[HSE06] TiGd4O4Se4 (space group C2/m): theoretical band gap = 1.31 eV; vs experiment: band gap 0.38 eV (polycrystal, transport gap)
[r²SCAN] OsRe3Sc2 (space group P63/mmc), (0001) slab: work function = 2.99 eV